formula	symmetry	system	expt.	theory	remark	result
LaFCl2	P63/mmc	-0.8% biaxial strain in the (0001) plane	-	SevenNet-l3i5+D3(BJ) (machine-learned potential)	-	volume 23.5 Å³ per atom
CO2	Pnma	at 3 GPa	CO2 (Pa-3) at ambient pressure: volume = 14.82 Å³/atom (150 K, diffraction)	DFT (LDA)	-	volume 10.9 Å³ per atom
Ba2BiBr	R-3m	-	-	hybrid DFT (HSE06)	-	calculated band gap 1.46 eV
RuAl2	Pnma	-	-	r²SCAN+SOC	-	density of states within about 0.4 eV of the Fermi level 0.361 states/eV per atom; energy relative to the Fddd structure 95.92 meV/atom
B1 germanium carbide	-	-	-	DFT (r2SCAN)	-	energy of formation 1.24 eV per atom
VWS3Se	P3m1	-	-	optB86b-vdW	-	net moment 0.13 μB per atom
Cs2AgCuBr6	I4/mmm	under biaxial strain of +3% in the (001) plane	-	DFT (r2SCAN)	-	volume 33.6 Å³ per atom
Co4Cu5Ni	P2/m	[100] axis strained by +1.6%, remaining dimensions unchanged	-	EV93	-	density of states within about 0.2 eV of the Fermi level 0.939 states/eV per atom; spin polarisation near the Fermi level -64.36 %; largest spin moment on one atom 1.783 μB
NbSn2SSe5	P3m1	pressure: 1.5 GPa	-	r²SCAN+D3(BJ)	-	change in volume -4.033 %
CoMnVS4	Cm	spin spiral with a rotation angle of 120°	-	DFT-PBEsol	-	net moment 0.00 μB per atom
Sn2C13Si	P3m1	-	-	r²SCAN-L	-	calculated band gap 0.00 eV
Nb3VCrN5	R3m	-	-	MS0	doubtful: it includes the strain energy of another functional's geometry	energy of formation -0.95 eV per atom